{"compound": "ScHf6N", "space_group": "C2/c", "method": "r2SCAN meta-GGA", "width of the hyperbolic range of photon energy [eV]": 0.00, "chroma C*": 2, "lightness L*": 77, "redness a*": 1, "yellowness b*": -2, "least plasma energy over polarisations [eV]": 1.65}
{"compound": "BaAg2Zn3", "space_group": "Cmcm", "system": "(311) face", "method": "r2SCAN meta-GGA", "work function [eV]": 3.43}
{"compound": "Sr3Zn2As4", "space_group": "C2/m", "system": "(10-1) face", "method": "r2SCAN meta-GGA", "surface energy [J/m2]": 0.64}
{"compound": "HfRuGe", "space_group": "P-62m", "system": "(11-21) face", "method": "r2SCAN meta-GGA", "surface energy [J/m2]": 1.82}
{"compound": "LiMgAlH6", "space_group": "P321", "method": "r2SCAN meta-GGA", "volume [Å³/atom]": 8.8}
{"compound": "zinc-blende gallium(III) arsenide", "space_group": "F-43m", "method": "r2SCAN meta-GGA", "lattice thermal conductivity in its best direction at 300 K by the Boltzmann equation in r2SCAN [W/(m K)]": 44.28}
{"compound": "Ag3Pb2Cl7", "space_group": "Cm", "system": "(20-3) face", "method": "r²SCAN+rVV10", "surface energy [J/m2]": 0.43}
{"compound": "rhombohedral Lu6MoO12", "method": "HSE06 hybrid DFT", "theoretical band gap [eV]": 3.41}
{"compound": "AgCu6VMo5O24", "space_group": "P1", "method": "r²SCAN+U", "bulk modulus [GPa]": 67}
{"compound": "CuFeGaO4", "space_group": "Imma", "method": "r²SCAN+U", "largest atomic moment [μB]": 3.99, "magnetisation [T]": 0.00, "lead of parallel spins over the best other order [meV per magnetic atom]": -45}
{"compound": "Cu2HfGa", "space_group": "P6_3/mmc", "method": "Eliashberg theory (on r²SCAN's linear response, with PBEsol's spin-orbit correction)", "product of λ and the phonons' mean square energy in r2SCAN, with any correction for spin-orbit coupling [meV²]": 87, "logarithmic mean energy of the phonons that couple in r2SCAN, with any correction for spin-orbit coupling [meV]": 12.4}
{"compound": "BaAu2Cd3", "space_group": "P6/mmm", "method": "r2SCAN meta-GGA", "energy of formation [eV/atom]": -0.45}
{"compound": "YMn2O6", "space_group": "P-31m", "method": "r2SCAN meta-GGA", "volume [Å³/atom]": 11.2}
{"compound": "tricalcium aluminate", "space_group": "R3", "method": "r2SCAN meta-GGA", "energy of formation [eV/atom]": -3.25, "experiment": "Ca3Al2O6 (Pa-3): formation enthalpy = -3590 kJ/mol, or -3.38 eV/atom (298 K, thermochemical tables)"}
{"compound": "NaLiTe", "space_group": "Pnma", "method": "r2SCAN meta-GGA", "density [g/cm³]": 3.56, "energy above competing phases [meV/atom]": -15, "cohesive energy [eV/atom]": 2.82}
{"compound": "BeAl2SiN4", "space_group": "Pmn2_1", "method": "DD-r²SCANH", "theoretical band gap [eV]": 7.46}
{"compound": "Tl4Te3Se", "space_group": "I4/mcm", "method": "r²SCAN+rVV10", "density [g/cm³]": 8.54, "energy above competing phases [meV/atom]": 23, "cohesive energy [eV/atom]": 2.73, "states at Fermi level [per eV per atom]": 0.41}
{"compound": "KAlTe2", "space_group": "I4/mcm", "method": "r²SCAN+rVV10", "shear modulus [GPa]": 16, "Young's modulus [GPa]": 39.2}
{"compound": "Cu2NiGeO5", "space_group": "C2/m", "method": "r²SCAN+U", "bulk modulus [GPa]": 125}
{"compound": "Sc7In3", "space_group": "Immm", "system": "wavelength: 633, thickness: 10", "method": "PBEsol, for the best-conducting or the mean polarisation", "remark": "above a zero of ε1 at 0.66 eV that is too damped to count", "energy of the lowest plasmon for the best-conducting or the mean polarisation [eV]": 12.73}
{"compound": "Ag2CdSiTe3S", "space_group": "Cm", "system": "(221) face", "method": "r²SCAN+rVV10", "surface energy [J/m2]": 0.41}
{"compound": "LiYMo2O8", "space_group": "P-1", "method": "r²SCAN with independent particles and HSE06's gap, at 589 nm", "birefringence at 589 nm, if that lies below the direct gap": 0.023, "refractive index at 589 nm, if that lies below the direct gap": 2.07}
{"compound": "Sr2Zn3Al", "space_group": "P-6m2", "method": "r2SCAN meta-GGA", "shear modulus [GPa]": 21, "Young's modulus [GPa]": 53}
{"compound": "RbMnO2", "space_group": "P-1", "method": "r2SCAN meta-GGA", "shear modulus [GPa]": 21, "Young's modulus [GPa]": 55}
{"compound": "TlIBr", "space_group": "I4/mmm", "system": "carriers: electrons", "method": "HSE06 hybrid DFT", "least vertical distance from the electrons' band to the next, near its edge, in HSE06, up to 5 eV [eV]": 2.00}
{"compound": "Cu2MnAl Heusler alloy", "space_group": "Fm-3m", "system": "(211) surface", "method": "r2SCAN meta-GGA", "surface energy [J/m2]": 1.76}
{"compound": "HgCd2S3", "space_group": "Cc", "method": "HSE06 hybrid DFT", "lattice thermal conductivity in its best direction at 300 K by the Boltzmann equation in HSE06 [W/(m K)]": 2.38}
{"compound": "MgZnS2", "space_group": "Pna2_1", "system": "wavelength: 355, thickness: 2000, diameter: 80, bias: 5, gap: HSE06, bands: semilocal", "method": "a photodiode's simulation (drift-diffusion, with HSE06's gap and AMSET on r²SCAN's bands)", "remark": "for evenly absorbed light, since the calculation absorbs none", "photodiode bandwidth [GHz]": 1.12, "saturation current density [A/cm²]": 183.1}
{"compound": "Cd2ZnSe2S", "space_group": "Imm2", "method": "r2SCAN meta-GGA", "bulk modulus [GPa]": 58}
{"compound": "HfMn6Ge6", "space_group": "P6/mmm", "method": "r2SCAN meta-GGA", "net moment [μB/atom]": 0.00}
{"compound": "LiGdTe2", "space_group": "P3m1", "system": "(11-20) face", "method": "r2SCAN meta-GGA", "surface energy [J/m2]": 0.51}
{"compound": "Mg2HgCdTe4", "space_group": "I-42m", "method": "r2SCAN meta-GGA", "electronic permittivity by r2SCAN": 6.87}